1. lanthanum sesquitelluride [Fddd]: HSEsol theoretical smallest direct gap 1.607 eV; vs experiment: La2Te3 (I-43d): band gap = 1.4 eV
2. ordered Si0.5Ge0.375Sn0.125 [Pmm2]: PBEsol theoretical smallest direct gap 0.329 eV
3. IrAsF6 [R-3]: r²SCAN+SOC theoretical smallest direct gap 1.943 eV
4. Hg3SeTe2 [I-4m2], at 2 GPa: B3LYP theoretical smallest direct gap 0.264 eV
5. ordered Mg0.5Cd0.5TlF3 [P4/mmm]: r2SCAN theoretical smallest direct gap 4.332 eV
6. Ni2In-type SrF2 [P63/mmc], at 6 GPa: B3LYP theoretical smallest direct gap 8.937 eV, median energy of the optical transitions 16.55 eV
7. LaSiO [R-3m]: r²SCANh theoretical smallest direct gap 1.299 eV
8. In3VO7 [R3m], +1% biaxial strain in the (0001) plane: HSE06 theoretical smallest direct gap 4.350 eV, energy relative to the unstrained cell 0.668 meV/atom, mean in-plane stress, positive in tension 0.945 GPa
9. Mg2CuInS4 [I-42m]: r2SCAN theoretical smallest direct gap 1.556 eV
10. α-SnSe [Pnma], +1.5% uniaxial strain along [001]: LDA theoretical smallest direct gap 0.873 eV; vs experiment: unstrained SnSe (orthorhombic, Pnma): smallest direct gap = 1.2 eV (300 K)
11. Cs2SnBr4I2 [I4/mmm], on the lattice of Cs2SnCl4I2: r2SCAN theoretical smallest direct gap 0.867 eV; vs experiment: Cs2SnBr4I2 (alloy, Fm-3m): optical gap = 1.63 eV (film, UV-vis-NIR absorption edge)
12. C8H26Al2N4 [P-1], -1% biaxial strain in the (001) plane: rVV10 theoretical smallest direct gap 3.601 eV
13. Hg2Cd4S3Se3 [P3m1], -0.8% biaxial strain in the (0001) plane: r2SCAN theoretical smallest direct gap 0.416 eV
14. beta-Ga2Se3 [Cc]: HSE06 theoretical smallest direct gap 2.119 eV; vs experiment: band gap = 2.28 eV (optical absorption edge)
15. C22H12S2 [P2_1], +3% shear strain between [010] and [100]: r²SCAN+D3(BJ) (remark: doubtful: the cells may differ in a second way, such as a distortion that only some of them made, so their differences needn't come from the stated change) theoretical smallest direct gap 1.552 eV
16. Ca2Ti2SnO8 [C2/m], +1.5% uniaxial strain along [001]: HSE06 theoretical smallest direct gap 4.838 eV, hole mass (harmonic mean over directions) 2.472 m_e, energy relative to the unstrained cell 1.833 meV/atom, uniaxial stress, positive in tension 3.065 GPa
17. C8H20Cu2I2N4S4 [P-1], at 2 GPa: DD-RSH-CAM theoretical smallest direct gap 4.553 eV
18. Mg4HgS2Te3 [Cm], on the lattice of Cd4HgS2Te3: SCAN0 theoretical smallest direct gap 2.770 eV
19. In2Ga4Te5Se [Cm]: HSE06+D3 theoretical smallest direct gap 1.560 eV
20. Ba2AlAgO4 [P4/mmm]: HSEsol theoretical smallest direct gap 3.250 eV
21. YBO2Se [Cmc21], +1.2% uniaxial strain along [010]: SG4 theoretical smallest direct gap 2.777 eV
22. cubic ScPb2TaO6 [Fm-3m]: mTASK theoretical smallest direct gap 4.167 eV
23. RuIn3 [P4_2/mnm]: rSCAN theoretical smallest direct gap 0.747 eV
24. BaS [P63/mmc]: LDA theoretical smallest direct gap 2.082 eV; vs experiment: BaS (NaCl structure, Fm-3m): smallest direct gap = 3.94 eV (2 K, at X)